DFT results

At the r2SCAN level, a (10-10)-oriented MgBe₂N₂ surface in #194 (remark: may be polar) shows a surface energy of 2.88 J/m².
According to r2SCAN+U, orthorhombic Ni₄Nb₂O₉ in #60 has a volume of 10.6 Å³ per atom. As measured, Ni4Nb2O9 (Pbcn) has a volume of 10.57 Å³/atom (diffraction).
According to PBEsol, a (101)-oriented Li₂CuAl surface in #47 has a surface energy of 0.79 J/m².
At the r2SCAN level, Sc₉Mg₃B₁₂F₂ in #157 shows a mean surface energy of the equilibrium shape of 0.78 J/m², a share of the equilibrium shape on its main form of face of 69 %, a flatness of the equilibrium shape of 4.73, an elongation of the equilibrium shape of 1, a sphericity of the equilibrium shape of 0.64 and a formation energy of a 5 nm particle of -0.900 eV per atom.
At the r2SCAN+U level, AgVO₄ in #15 shows a bulk modulus of 40 GPa.
At the an estimate of Ce³⁺'s light (r2SCAN+U ΔSCF and a learned potential's force constants, scaled to measurement) level, Lu₂SCl₄ in #52 shows an estimated energy of Ce³⁺'s 5d-4f emission of 3.05 eV.
According to r2SCAN, a (001)-oriented MnN surface in #75 (remark: on the second side of (001), O next to Mn, H to N) has an energy of H2O's fragments side by side in r2SCAN of -0.86 eV.
At the PET-MAD, on structures that it relaxed and DFT didn't level, a (0001)-oriented Sc₂Ta₃Hg₂C₄ surface in #164 (remark: on (0001), nearest to Hg) shows a barrier to splitting gaseous H2O by a learned potential, which relaxed the structures of 1.21 eV, a barrier to splitting adsorbed H2O by a learned potential, which relaxed the structures of 1.45 eV and a transition-state energy for splitting H2O by a learned potential, which relaxed the structures of 1.21 eV.
At the r2SCAN level, BaPa₂O₆ in #12 (element: O) shows an energy of a vacancy of O in a face of 4.57 eV.
According to r2SCAN, Sr₅Ge₃H in #140 has a density of 4.21 g/cm³, an energy above competing phases of -3 meV/atom, a cohesive energy of 3.23 eV/atom and a states at Fermi level of 0.48 per eV per atom.
At the r2SCAN level, LaZrTaO₆ in #33 shows a net magnetic moment of 0.00 μB per atom.
According to r2SCAN+rVV10, ZnPd₃F₈ in #65 has a formation energy of -1.70 eV per atom.